DFT results

rhombohedral Cd5 Sn1 in R32 by PBEsol → formation enthalpy 0.06 eV atom⁻¹
L12 Pt3Fe in Pm-3m by r²SCAN (remark: not the ground state) → cell volume per atom 14.7 Å^3/atom; vs experimental value: volume = 14.42 Å³/atom (diffraction)